Simulation summary

With PBEsol, we obtain for rhombohedral Al1 In1 O3 (R32) a mean electron effective mass of 0.26 m_e.

Calculations on monoclinic O5 Sb1 Ta1 (Pm) with PBEsol yield a formation energy of -2.1 eV/atom.

Calculations on tetragonal As2 Cr2 Sr1 (I4/mmm) (under uniaxial strain of +3.6% in the [001] direction) with BLYP yield a density of states within about 0.2 eV of the Fermi level of 0.662 states/eV per atom and a largest spin moment on one atom of 2.412 μB. When As2 Cr2 Sr1 (I4/mmm) is measured, the ordered moment is 1.9 μB (for Cr, give or take 0.1, at 12 K, by neutron diffraction, on a polycrystal).

With LDA, we obtain for hexagonal Fe1 Ge1 Ni1 (P6$_{3}$/mmc) a density of states within about 0.2 eV of the Fermi level of 1.112 states/eV per atom, a spin polarisation near the Fermi level of -50.51 % and a largest spin moment on one atom of 1.528 μB.

With r2SCAN, we obtain for Ta2Nb2CN3 (I4/mmm) (-1.5% biaxial strain in the (001) plane) a volume of 11 Å³/atom.

With PBEsol, we obtain for tetragonal Co2 Fe1 Ni3 (P4mm) a volume of 11 Å³/atom.

Calculations on tetragonal As2 Pd2 Sr1 (P4/mmm) with PET-OMat-S (machine-learned potential) (remark: without LO-TO splitting) yield a highest zone-center phonon frequency of 200 cm-1.

Calculations on manganochromite (MnCr$_{2}$O$_{4}$) with PBE yield a largest spin moment on one atom of 4.199 μB.

Calculations on VSn3S6Se2 (P2/m) with LDA yield a net magnetic moment of 0.1 μB/atom.

With MACE-MPA-0 (machine-learned potential), we obtain for ScInGa2O6 (R3) (-2.4% uniaxial strain along [1-100]) an energy relative to the unstrained cell of 4.167 meV/atom and a uniaxial stress, positive in tension of -4.963 GPa.

With optB88-vdW, we obtain for hexagonal Mo1 S4 W1 (P$\bar{6}$m2) (ε$_{biax}$ = +2.25% in the (0001) plane) a lowest optical phonon at the zone centre (negative if imaginary) of 27.54 cm⁻¹.

With PBEsol, we obtain for Pt3Al (Pm-3m) a density of states within about 0.2 eV of the Fermi level of 0.655 states/eV per atom and a mean Fermi velocity of 3.862 10⁵ m/s.

With PBEsol, we obtain for triclinic Ge1 N8 Si4 Sn1 (P1) (remark: doubtful) a hole mass (harmonic mean over directions) of 1.287 m_e.

Calculations on orthorhombic Ge1 Si11 (Pmm2) (under uniaxial strain of +2% in the [010] direction) with GFN1-xTB (tight binding) (remark: doubtful) yield a mean electron effective mass of 0.39 m_e.

Calculations on hexagonal Mo1 Nb1 Pt6 (P$\bar{6}$m2) with PBEsol yield a volume of 15 Å³/atom.

With r2SCAN, we obtain for tetragonal Al1 Cd1 In1 Te4 (I$\bar{4}$) a lattice constant a of 6.243 Å, a lattice constant c of 12.38 Å, a density of 5.266 g/cm³ and a mean distance to the nearest neighbour of 2.694 Å.

Calculations on Sn4Ta4C5Ge3 (P3m1) with optB88-vdW (remark: doubtful: it includes the strain energy of another functional's geometry) yield a formation energy of 0.4 eV/atom.

With LDA, we obtain for NiPSe3 (R3) (+1.5% biaxial strain in the (0001) plane) a largest spin moment on one atom of 0.900 μB.

Calculations on monoclinic In1 N4 Sc1 Y2 (Cm) with PET-OMAD-S (machine-learned potential) yield a bulk modulus of 165 GPa.

With GLLB-SC, we obtain for hexagonal Mo2 Se1 Te3 (P$\bar{6}$m2) (ε$_{biax}$ = -1% in the (0001) plane) a calculated band gap of 0.5 eV.

With MACE-MPA-0 (machine-learned potential), we obtain for rhombohedral Mn1 Ni4 (R$\bar{3}$m) an elastic constant C44 of 70.87 GPa, a Poisson's ratio (Hill average) of 0.298, a longitudinal speed of sound in a polycrystal of 5.622 km/s, a transverse speed of sound in a polycrystal of 3.016 km/s and an elastic Debye temperature of 449.6 K.

Calculations on 3R-MoS2 (R3m) (-0.75% biaxial strain in the (0001) plane) with rev-vdW-DF2 yield a volume of 18 Å³/atom. As measured, unstrained MoS2 (R3m) has a volume of 17.68 Å³/atom (diffraction).

Calculations on trigonal C3 Pb3 Si2 (P3m1) with PBEsol yield a formation energy of 0.9 eV/atom.

Calculations on monoclinic C1 N5 Ta6 (P2/m) (3 GPa) with PBEsol yield a lattice constant a of 5.349 Å, a lattice constant b of 3.106 Å, a lattice constant c of 7.561 Å, a density of 15.44 g/cm³, a mean distance to the nearest neighbour of 2.168 Å and a shortest distance from N to its first shell of neighbours of 2.172 Å.